DFT results

Experimentally, unstrained SnS (Pnma) has a thermal conductivity of 3.03 W/(m K) (single crystal, 298 K, lattice part, before Se alloying). With PET-OMAD-S (machine-learned potential), we obtain for herzenbergite (tin(II) sulfide) (biaxially strained by -1% in the (100) plane) (remark: doubtful: it relaxed to a cell whose proportions differ from the given one's by over 8%) an average κ$_{L}$ at 300 K of 1.921 W/(m·K) and an average lattice thermal conductivity of the isotopically pure crystal at 300 K of 1.939 W/(m·K).
When BP (F-43m) is measured, the thermal conductivity is 350 W/(m K) (300 K). When BP (cubic, F-43m) is measured, the thermal conductivity is 500 W/(m K) (298 K). When BP (zincblende, F-43m) is measured, the thermal conductivity is 4.6 W/(cm K). With PET-OMat-S+D3(BJ) (machine-learned potential), we obtain for wurtzite BP (P63mc) an average κ$_{L}$ at 300 K of 432.3 W/(m·K), a κ$_{L}$ perpendicular to c at 300 K of 459.1 W/(m·K), a lattice contribution to the c-axis thermal conductivity at 300 K of 378.6 W/(m·K) and an average lattice thermal conductivity of the isotopically pure crystal at 300 K of 475.0 W/(m·K).
Calculations on orthorhombic InB$_{4}$N$_{5}$ (Imm2) (P = 1.5 GPa) with PET-OMat-S (machine-learned potential) yield an average κ$_{L}$ at 300 K of 49.73 W/(m·K) and an average lattice thermal conductivity of the isotopically pure crystal at 300 K of 52.71 W/(m·K).
With PET-OMat-S (machine-learned potential), we obtain for trigonal lanthanum yttrium oxide (LaYO$_{3}$) (P3m1) (biaxially strained by -1.5% in the (0001) plane) an average κ$_{L}$ at 300 K of 3.979 W/(m·K), a κ$_{L}$ perpendicular to c at 300 K of 3.955 W/(m·K), a lattice contribution to the c-axis thermal conductivity at 300 K of 4.026 W/(m·K) and an average lattice thermal conductivity of the isotopically pure crystal at 300 K of 3.979 W/(m·K).
With PET-OMat-S (machine-learned potential), we obtain for tetragonal Al$_{4}$P$_{3}$As (P-4m2) ([100] axis strained uniaxially by +0.8%) an average κ$_{L}$ at 300 K of 43.21 W/(m·K), a κ$_{L}$ perpendicular to c at 300 K of 49.64 W/(m·K), a lattice contribution to the c-axis thermal conductivity at 300 K of 30.35 W/(m·K) and an average lattice thermal conductivity of the isotopically pure crystal at 300 K of 43.21 W/(m·K).
Calculations on rhombohedral Zn$_{2}$SeTe (R3m) with PET-OMAD-S (machine-learned potential) yield an average κ$_{L}$ at 300 K of 11.64 W/(m·K), a κ$_{L}$ perpendicular to c at 300 K of 11.98 W/(m·K), a lattice contribution to the c-axis thermal conductivity at 300 K of 10.96 W/(m·K) and an average lattice thermal conductivity of the isotopically pure crystal at 300 K of 12.09 W/(m·K).
With PET-OMat-S (machine-learned potential), we obtain for tetragonal Al$_{2}$Se$_{2}$Te (I4$_{1}$md) (P = 4 GPa) an average κ$_{L}$ at 300 K of 2.640 W/(m·K), a κ$_{L}$ perpendicular to c at 300 K of 2.691 W/(m·K), a lattice contribution to the c-axis thermal conductivity at 300 K of 2.538 W/(m·K) and an average lattice thermal conductivity of the isotopically pure crystal at 300 K of 2.689 W/(m·K).
Calculations on Mg3ZnO4 (P4/nmm) with PET-OMAD-S (machine-learned potential) yield an average κ$_{L}$ at 300 K of 14.79 W/(m·K), a κ$_{L}$ perpendicular to c at 300 K of 15.92 W/(m·K), a lattice contribution to the c-axis thermal conductivity at 300 K of 12.52 W/(m·K) and an average lattice thermal conductivity of the isotopically pure crystal at 300 K of 15.30 W/(m·K).
With PET-MAD-S 1.6 (machine-learned potential), we obtain for HfZrGe2O8 (I-4m2) (-0.8% biaxial strain in the (100) plane) an average κ$_{L}$ at 300 K of 13.12 W/(m·K), a κ$_{L}$ perpendicular to c at 300 K of 12.15 W/(m·K), a lattice contribution to the c-axis thermal conductivity at 300 K of 15.06 W/(m·K) and an average lattice thermal conductivity of the isotopically pure crystal at 300 K of 13.26 W/(m·K).
Calculations on cubic In$_{4}$Sb$_{3}$P (P-43m) with PET-OMAD-S (machine-learned potential) yield an average κ$_{L}$ at 300 K of 7.818 W/(m·K) and an average lattice thermal conductivity of the isotopically pure crystal at 300 K of 7.840 W/(m·K).
Calculations on orthorhombic MgZnO$_{2}$ (Pmn2$_{1}$) with PET-OMat-S+D3(BJ) (machine-learned potential) yield an average κ$_{L}$ at 300 K of 22.20 W/(m·K) and an average lattice thermal conductivity of the isotopically pure crystal at 300 K of 23.54 W/(m·K).
With GGA-PBEsol, we obtain for monoclinic SnPbSi$_{2}$O$_{8}$ (C2/m) (remark: doubtful: two programs disagree under PBEsol) an average κ$_{L}$ at 300 K of 7.483 W/(m·K) and an average lattice thermal conductivity of the isotopically pure crystal at 300 K of 7.545 W/(m·K).
As measured, unstrained LiCoO2 (R-3m) has a thermal conductivity of 4 W/(m K) (polycrystal, 280 K, steady-state). Calculations on layered LiCoO2 (R-3m) (+3.6% uniaxial strain along [1-100]) with PET-MAD-S 1.6+D3(BJ) (machine-learned potential) yield an average κ$_{L}$ at 300 K of 21.60 W/(m·K), a κ$_{L}$ perpendicular to c at 300 K of 28.94 W/(m·K), a lattice contribution to the c-axis thermal conductivity at 300 K of 6.911 W/(m·K) and an average lattice thermal conductivity of the isotopically pure crystal at 300 K of 21.96 W/(m·K).
When ZnO (wurtzite, P63mc) is measured, the thermal conductivity is 0.54 W/(cm K) (approximate value). With r²SCAN, we obtain for B1 zinc(II) oxide an average κ$_{L}$ at 300 K of 11.82 W/(m·K) and an average lattice thermal conductivity of the isotopically pure crystal at 300 K of 11.99 W/(m·K).
Calculations on tetragonal KMgP (P4/nmm) with r²SCAN yield an average κ$_{L}$ at 300 K of 4.813 W/(m·K), a κ$_{L}$ perpendicular to c at 300 K of 6.147 W/(m·K), a lattice contribution to the c-axis thermal conductivity at 300 K of 2.145 W/(m·K) and an average lattice thermal conductivity of the isotopically pure crystal at 300 K of 4.896 W/(m·K).
Measurements on unstrained ZrO2 (phase not stated) find a thermal conductivity of 1.97 W/(m K) (crucible material), a thermal conductivity of 2.09 W/(m K) (ceramic, 293 K, 3-10% porosity) and a thermal conductivity of 2 W/(m K) (ceramic, stabilised). With PET-MAD-S 1.6 (machine-learned potential), we obtain for rutile-type zirconium oxide (biaxially strained by +1% in the (001) plane) an average κ$_{L}$ at 300 K of 16.19 W/(m·K), a κ$_{L}$ perpendicular to c at 300 K of 13.85 W/(m·K), a lattice contribution to the c-axis thermal conductivity at 300 K of 20.87 W/(m·K) and an average lattice thermal conductivity of the isotopically pure crystal at 300 K of 16.42 W/(m·K).
In the lab, BaO (Fm-3m) at ambient pressure shows a thermal conductivity of 2.3 W/(m K) (300 K) and a thermal conductivity of 3 W/(m K) (300 K, experimental value quoted from Landolt-Börnstein). With GGA-PBEsol, we obtain for hexagonal barium monoxide (BaO) (P6$_{3}$/mmc) (P = 2 GPa) (remark: doubtful: two programs disagree under PBEsol) an average κ$_{L}$ at 300 K of 6.390 W/(m·K), a κ$_{L}$ perpendicular to c at 300 K of 5.385 W/(m·K), a lattice contribution to the c-axis thermal conductivity at 300 K of 8.401 W/(m·K) and an average lattice thermal conductivity of the isotopically pure crystal at 300 K of 6.406 W/(m·K).
Calculations on trigonal Mg$_{5}$CdSe$_{6}$ (P31m) with GGA-PBEsol yield an average κ$_{L}$ at 300 K of 6.309 W/(m·K), a κ$_{L}$ perpendicular to c at 300 K of 5.904 W/(m·K), a lattice contribution to the c-axis thermal conductivity at 300 K of 7.119 W/(m·K) and an average lattice thermal conductivity of the isotopically pure crystal at 300 K of 6.548 W/(m·K).
Calculations on trigonal In$_{2}$AlP$_{2}$As (P3m1) (biaxially strained by -4.5% in the (0001) plane) with PET-MAD-S 1.6 (machine-learned potential) yield an average κ$_{L}$ at 300 K of 30.64 W/(m·K), a κ$_{L}$ perpendicular to c at 300 K of 32.46 W/(m·K), a lattice contribution to the c-axis thermal conductivity at 300 K of 27.01 W/(m·K) and an average lattice thermal conductivity of the isotopically pure crystal at 300 K of 30.73 W/(m·K).
Calculations on hexagonal AlIn$_{2}$GaO$_{6}$ (P-6m2) with r²SCAN (remark: doubtful: two programs disagree under PBEsol) yield an average κ$_{L}$ at 300 K of 22.18 W/(m·K), a κ$_{L}$ perpendicular to c at 300 K of 23.70 W/(m·K) and an average lattice thermal conductivity of the isotopically pure crystal at 300 K of 22.26 W/(m·K).
With PET-OMAD-S (machine-learned potential), we obtain for chalcopyrite copper gallium selenide (P = 2 GPa) an average κ$_{L}$ at 300 K of 7.908 W/(m·K), a κ$_{L}$ perpendicular to c at 300 K of 7.861 W/(m·K), a lattice contribution to the c-axis thermal conductivity at 300 K of 8.002 W/(m·K) and an average lattice thermal conductivity of the isotopically pure crystal at 300 K of 7.994 W/(m·K).
As measured, CaCd2Sb2 (P-3m1) has a thermal conductivity of 1.06 W/(m K) (295 K, less the electrons' part, measured total less a negligible Wiedemann-Franz part). Calculations on trigonal CaCd$_{2}$Sb$_{2}$ (P-3m1) with PET-OMAD-S (machine-learned potential) (remark: doubtful) yield an average κ$_{L}$ at 300 K of 1.533 W/(m·K), a κ$_{L}$ perpendicular to c at 300 K of 1.659 W/(m·K), a lattice contribution to the c-axis thermal conductivity at 300 K of 1.281 W/(m·K) and an average lattice thermal conductivity of the isotopically pure crystal at 300 K of 1.538 W/(m·K).
Calculations on tetragonal Al$_{3}$PSb$_{2}$ (I-4m2) with PET-OMAD-S+D3(BJ) (machine-learned potential) yield an average κ$_{L}$ at 300 K of 21.15 W/(m·K), a κ$_{L}$ perpendicular to c at 300 K of 23.73 W/(m·K) and an average lattice thermal conductivity of the isotopically pure crystal at 300 K of 21.40 W/(m·K).
Calculations on tetragonal CaPbMo$_{2}$O$_{8}$ (I-4) with PET-MAD-S 1.6 (machine-learned potential) yield an average κ$_{L}$ at 300 K of 1.711 W/(m·K), a κ$_{L}$ perpendicular to c at 300 K of 1.802 W/(m·K), a lattice contribution to the c-axis thermal conductivity at 300 K of 1.527 W/(m·K) and an average lattice thermal conductivity of the isotopically pure crystal at 300 K of 1.717 W/(m·K).